First-principles data

1. TlCsIF2 (space group Imm2, #44): r2SCAN+D3(BJ) volume 30.3 Å³ per atom
2. Ga3AlO6 (space group R3), +1.2% uniaxial strain along [11-20]: GGA-PBEsol volume 9.5 Å³ per atom
3. In2AgSn (space group P-3m1): SevenNet-0 (machine-learned potential) (remark: doubtful: it relaxed to a cell whose proportions differ from the given one's by over 8%) volume 25.3 Å³ per atom
4. MoHfP2 (space group Imm2, #44), ε_[001] = -1.6%, uniaxial: GGA-PBEsol volume 15.6 Å³ per atom
5. MgO (space group Pm-3n): rigid-ion Morse (force field) volume 15.0 Å³ per atom; vs measured: MgO (Fm-3m): volume 9.31 Å³/atom (296 K, diffraction)
6. ScAlO3 (space group P4/mbm): MACE-MPA-0 (machine-learned potential) volume 9.6 Å³ per atom; vs measured: ScAlO3 (Pnma): volume 9.30 Å³/atom (293 K, diffraction)
7. α-quartz SiO2 (space group P3121), -0.75% biaxial strain in the (0001) plane: GGA-PBE volume 13.2 Å³ per atom; vs measured: unstrained SiO2 (P3121): volume 12.62 Å³/atom (diffraction)
8. cubic antiperovskite Ca3NP: DFT-LDA volume 19.9 Å³ per atom; vs measured: volume 21.16 Å³/atom (diffraction)
9. ZrHfS4 (space group I-4m2, #119): r²SCAN volume 23.9 Å³ per atom
10. GaInN2 (space group Cm, #8): PET-OMat-S (machine-learned potential) volume 13.8 Å³ per atom
11. Ag3CuNi2Sn2 (space group Pm): r²SCAN volume 15.8 Å³ per atom
12. A15 AuZr3, (110) plane strained biaxially by -2%: GGA-PBE volume 20.6 Å³ per atom; vs measured: unstrained AuZr3 (Pm-3n): volume 20.64 Å³/atom (diffraction)
13. Sr4AsNbO8 (space group C2/m): SevenNet-l3i5 (machine-learned potential) volume 15.2 Å³ per atom
14. ZnMn (space group Pm-3m, #221): WC volume 12.7 Å³ per atom; vs measured: volume 14.47 Å³/atom (diffraction)
15. Ni4GeSi (space group R-3m): optB86b-vdW volume 12.8 Å³ per atom
16. zinc-blende mercury(II) selenide, (001) plane strained biaxially by +1.5%: r²SCAN volume 29.9 Å³ per atom; vs measured: unstrained HgSe (F-43m): volume 28.15 Å³/atom (diffraction)
17. AlGaCu2O4 (space group C2/m, #12), (001) plane strained biaxially by -1.5%: PET-OMat-S (machine-learned potential) volume 10.6 Å³ per atom
18. AlGa3N4 (space group Pm): RPBE volume 11.8 Å³ per atom
19. trigonal elemental selenium, ε_[11-20] = -2.25%, uniaxial: r2SCAN+rVV10 (remark: doubtful: it relaxed to a cell whose proportions differ from the given one's by over 8%) volume 26.6 Å³ per atom; vs measured: unstrained Se (P3121): volume 27.26 Å³/atom (diffraction)
20. ZnCd2MgO4 (space group P3m1, #156), (10-10) plane strained biaxially by +2.4%: SevenNet-l3i5 (machine-learned potential) volume 14.9 Å³ per atom
21. K2CdF2Cl2 (space group P4/mmm): DFT-LDA volume 22.5 Å³ per atom
22. B2 AuMg (space group Pm-3m): GGA-PBEsol volume 17.3 Å³ per atom; vs measured: volume 17.31 Å³/atom (diffraction)
23. NbLiSe3 (space group R-3c, #167): GGA-PBE volume 23.2 Å³ per atom
24. NbZrHf2O8 (space group P-4m2, #115), ε_[110] = +1.5%, uniaxial: GGA-PBE volume 11.3 Å³ per atom